First-principles data

Pd4Be3P in I4/mmm, No. 139 by DFT (r2SCAN) → mean atomic volume 13 Å³ per atom
CaY2PN4F in I4/mcm, No. 140 by DFT (r2SCAN) → mean atomic volume 12 Å³ per atom
Ti9O17 in C2/m, No. 12 by DFT (r2SCAN) → mean atomic volume 11 Å³ per atom; vs measured: Ti9O17 (P-1): volume = 10.45 Å³/atom (diffraction)
In3Se4S in P3m1, No. 156 by r2SCAN+rVV10 → mean atomic volume 26 Å³ per atom